Compound & Symmetry & Case & experiment & Theory & Remark & Result \\
\hline
CsBiF4 & R-3m, rhombohedral & external pressure of 1.5 GPa & - & DFT-r2SCAN & - & cell length a 4.159 Å; lattice constant c 23.14 Å; ρ 6.006 g/cm³; mean nearest-neighbour distance 2.413 Å; shortest bond length from Cs to its first coordination sphere 2.900 Å; longest Cs–X distance (X = first-shell neighbor) 2.900 Å \\
CdSn3O4 & - & sheet, -1% uniaxial strain in its plane, at right angles to a shortest lattice vector & - & DFT (LDA) & doubtful & CBM effective mass 2.54 mₑ \\
MgZnSiO4 & Imma & -1.6% biaxial strain in the (001) plane & - & DFT-PBEsol & - & longest Zn–X distance (X = first-shell neighbor) 2.176 Å; perpendicular strain ε_⊥ along the (001) normal 1.760 % \\
NaNiO2 (sodium nickel oxide) & P-1, triclinic & - & NaNiO2 (monoclinic Jahn-Teller distorted layered structure, C2/m): ordered moment = 1 μB (powder, for Ni, neutron diffraction) & PBE+U & - & maximum spin magnetic moment on a single atom 1.088 μB \\
K4TeO5 & P-1 & - & - & SevenNet-0 (machine-learned potential) & - & bulk modulus B_0 34 GPa \\
MoAg & Cmmm, orthorhombic & +1% strain applied along the [001] axis & - & DFT-PBEsol & doubtful & mean Fermi speed 4.989 10⁵ m/s \\
alpha-lithium nitride & - & biaxially strained by +2% in the (0001) plane & unstrained Li3N (hexagonal alpha-Li3N, P6/mmm): band gap = 2.18 eV (single crystal, optical measurement) & DFT-HSE06 & - & calculated energy band gap 1.9 eV \\
Ca2HgH6 & I4/mmm, tetragonal & - & - & PET-OMAD-S (machine-learned potential) & without LO-TO splitting & top zone-centre optical mode 1283 cm⁻¹ \\
Sn3S2Se & I4/mmm, tetragonal & - & - & SevenNet-0 (machine-learned potential) & - & heat of formation -0.4 eV/atom \\
Na2BiSbO6 & R3, rhombohedral & - & - & MACE-MPA-0 (machine-learned potential) & - & bulk modulus B_0 110 GPa \\
Mo3VS8 & Pmm2 & +1% biaxial strain in the (010) plane & - & GFN1-xTB (tight binding) & doubtful: it relaxed to a cell whose proportions differ from the given one's by over 8% & density of states within about 0.4 eV of the Fermi energy 0.486 states/eV per atom; E(ε) − E(0) 1.827 meV per atom; average of the two in-plane principal stresses (tension taken as positive) 1.534 GPa \\
Mn3PdN & P-4m2 & on the lattice of Mn3AgN & - & DFT-r2SCAN & - & magnetic moment per atom 0.0 Bohr magnetons per atom \\
Mo3SnS4Se4 & Pmm2 & -2.25% biaxial strain in the (010) plane & - & GFN1-xTB (tight binding) & doubtful: it relaxed to a cell whose proportions differ from the given one's by over 8% & density of states within about 0.4 eV of the Fermi energy 0.281 states/eV per atom; E(ε) − E(0) 9.949 meV per atom; average of the two in-plane principal stresses (tension taken as positive) -3.785 GPa \\
Fe4O5 & Cmcm, orthorhombic & - & - & DFT-HSE06 & - & calculated energy band gap 0.0 eV \\
WSe2 (tungsten diselenide) & - & freestanding sheet, at the lattice parameters of WS2 & - & DFT-PBEsol & - & E_vac − E_CBM 3.6 eV \\
ordered Ba0.5Sr0.5TiO3 & P4/mmm, tetragonal & +1% strain applied along the [001] axis & Ba0.5Sr0.5TiO3 (alloy, Pm-3m): smallest direct gap = 3.96 eV (film, optical transmittance) & optB88-vdW & - & calculated lowest direct bandgap 2.006 eV \\
ZnCdGaSc3O8 & R3m, rhombohedral & - & - & DFT-PBEsol & - & elastic constant C33 251.2 GPa; elastic constant C44 51.06 GPa; Poisson's ratio (Voigt–Reuss–Hill average) 0.330; longitudinal acoustic velocity (polycrystalline average) 6.891 km s⁻¹; polycrystalline shear wave velocity 3.473 km s⁻¹; θ_D from elastic constants 507.1 K \\
NbMo & Pm-3m & - & Nb0.5Mo0.5 (alloy, bcc, Im-3m): Debye temperature = 380 K (calorimetric) & DFT-r2SCAN & - & elastic constant C44 57.58 GPa; Poisson's ratio (Voigt–Reuss–Hill average) 0.345; longitudinal acoustic velocity (polycrystalline average) 5.963 km s⁻¹; polycrystalline shear wave velocity 2.902 km s⁻¹; θ_D from elastic constants 378.6 K \\
SrCaTiSnO6 & Pmmm & at 2.5 GPa & - & DFT-r2SCAN & doubtful & hole effective mass (harmonic mean over directions) 1.131 mₑ \\
LaGa2 & Imma & - & LaGa2 (P6/mmm): volume = 23.79 Å³/atom (diffraction) & MACE-MPA-0 (machine-learned potential) & - & V/N 23 Å3/atom \\
Er2CoGe2 & C2/m & - & - & DFT-PBE & - & V/N 19 Å3/atom \\
Ge2SbGaS5 & P3m1, trigonal & - & - & DFT (LDA) & doubtful: it includes the strain energy of another functional's geometry & heat of formation -0.4 eV/atom \\
Ca2MgCr2O7 & Cmc2_1, orthorhombic & - & - & DFT-r2SCAN & - & magnetic moment per atom 0.3 Bohr magnetons per atom \\
L21 Rh2CuSn & - & biaxially strained by +2.4% in the (001) plane & unstrained Rh2CuSn (Fm-3m): volume = 14.51 Å³/atom (diffraction) & DFT-PBE & - & V/N 15 Å3/atom \\
ordered Hg0.25Zn0.75Se0.5Te0.5 & Pmm2, orthorhombic & biaxially strained by +0.5% in the (001) plane & - & DFT-r2SCAN & - & V/N 27 Å3/atom \\
B1 tin carbide & - & - & - & DFT-PBE & without LO-TO splitting & top zone-centre optical mode 233 cm⁻¹ \\
HfMoN2 & P-6m2, hexagonal & biaxially strained by -1.2% in the (11-20) plane & - & DFT-PBE & - & V/N 11 Å3/atom \\
MnP-type zirconium monotelluride & - & - & - & DFT-PBEsol & - & heat of formation -1.0 eV/atom \\
TaV2CN2 & Amm2, orthorhombic & biaxially strained by -0.8% in the (001) plane & - & PET-OMAD-S (machine-learned potential) & - & E(ε) − E(0) 2.387 meV per atom; average of the two in-plane principal stresses (tension taken as positive) -5.333 GPa \\
Sr2HfTiO6 & Amm2 & +2.4% uniaxial strain along [100] & - & DFT-PBEsol & - & V/N 13 Å3/atom \\
ordered Sn0.5Ge0.5 & Imm2, orthorhombic & - & - & MACE-MPA-0 (machine-learned potential) & - & heat of formation 0.1 eV/atom \\
WAs & P6_3mc, hexagonal & - & - & DFT-PBE & - & density of states within about 0.2 eV of the Fermi energy 0.915 states/eV per atom; mean Fermi speed 3.625 10⁵ m/s \\